Crystal, Space group, Case, expt., Functional, Remark, Result
CaAl2ZrO6, R32, -, -, r2SCAN, -, density 4.755 g/cm³; mean distance to the nearest neighbour 1.933 Å; lattice constant a 5.207 Å; lattice constant c 12.55 Å; mean distance from the Zr site to its 3 nearest neighbours 2.059 Å
A15 V3Pt, -, -, -, PBEsol, -, density of states within about 0.2 eV of the Fermi level 1.393 states/eV per atom
HfZr2WF12, R-3m, -, -, PET-OMat-S (machine-learned potential), doubtful: it relaxed to a cell whose proportions differ from the given one's by over 8%, volume 19 Å³ per atom
ordered InSe0.5S0.5, -, "ultrathin sheet, +0.5% biaxial strain in its plane", -, PBE+D4, doubtful, electron affinity 4.4 eV
wurtzite aluminum arsenide, P63mc, -, AlAs (F-43m): smallest direct gap = 3.01 eV (300 K), revPBE, -, calculated smallest direct gap 1.835 eV
WSSe, P-6m2, -2.4% biaxial strain in the (0001) plane, -, GFN1-xTB (tight binding), -, lowest optical phonon at the zone centre (negative if imaginary) 17.58 cm⁻¹
Na2SiO3, Cmc21, -1% biaxial strain in the (010) plane, -, PBEsol, -, electron effective mass 0.46 electron masses
In2TeSe, R3m, -, -, PBE+D3(BJ), -, volume 32 Å³ per atom
KMgSb, P4/nmm, -, -, r2SCAN, -, shear modulus (Hill average) 16.10 GPa; Young's modulus (Hill average) 39.85 GPa; elastic constant C11 59.58 GPa; elastic constant C12 7.33 GPa; elastic constant C13 14.47 GPa
SnZn2SeTe2, Cm, -, -, r2SCAN, -, mean distance from the Sn site to its first shell of neighbours 3.237 Å
silver indium telluride, P-4m2, at 1 GPa, AgInTe2 (I-42d) at ambient pressure: highest zone-centre phonon = 168 cm⁻¹ (far-infrared reflectivity), PET-MAD-S 1.6 (machine-learned potential), without LO-TO splitting, highest zone-center phonon 177 cm⁻¹
ordered Cd0.5Zn0.5Te, P3m1, +1% biaxial strain in the (0001) plane, -, bond-order (force field), -, "energy relative to the unstrained cell 1.757 meV/atom; mean in-plane stress, positive in tension 0.878 GPa"
MoVS4, -, ultrathin sheet, -, PBEsol, -, density of states within about 0.2 eV of the Fermi level 0.529 states/eV per atom
ordered W0.25Mo0.75Te2, Imm2, -1% biaxial strain in the (010) plane, -, r2SCAN+rVV10, doubtful, electron effective mass 0.45 electron masses
Hf6ZrTaN8, Fmm2, "+3% biaxial strain in the (100) plane, other dimensions held", -, PBEsol, doubtful, energy relative to the unstrained cell 41.56 meV/atom
ordered VSe0.75Te1.25, P3m1, -, -, LDA, -, density of states within about 0.4 eV of the Fermi level 0.774 states/eV per atom; spin polarisation near the Fermi level -8.48 %; largest spin moment on one atom 0.545 μB
CdHgSSe, P3m1, -, -, Stillinger-Weber (force field), -, shear modulus (Hill average) 28.10 GPa; Young's modulus (Hill average) 72.62 GPa; elastic constant C11 98.07 GPa; elastic constant C12 40.37 GPa; elastic constant C13 36.46 GPa; elastic constant C33 102.1 GPa
ordered Ta0.5Nb0.5N, P-6m2, +1.5% biaxial strain in the (0001) plane, -, PET-MAD-S 1.6 (machine-learned potential), -, "energy relative to the unstrained cell 9.100 meV/atom; mean in-plane stress, positive in tension 8.818 GPa"
Sn2HfGeSi2N8, Pm, "+1.6% biaxial strain in the (001) plane, other dimensions held", -, LDA, doubtful, hole mass (harmonic mean over directions) 1.425 m_e
ordered Hf0.4Ti0.6N, C2/m, +1% biaxial strain in the (001) plane, -, SCAN, -, density of states within about 0.2 eV of the Fermi level 0.403 states/eV per atom
TaVO5, Pm, at 5 GPa, -, GW (G0W0 from PBE), -, calculated smallest direct gap 2.592 eV
Co4NiSi10, C2/m, -, -, r2SCAN, -, volume 13 Å³ per atom
AlBNP, P3m1, -2% biaxial strain in the (0001) plane, -, PBEsol, -, volume 11 Å³ per atom
Bi2TiAlO6, Amm2, -, -, MACE-MPA-0 (machine-learned potential), -, volume 13 Å³ per atom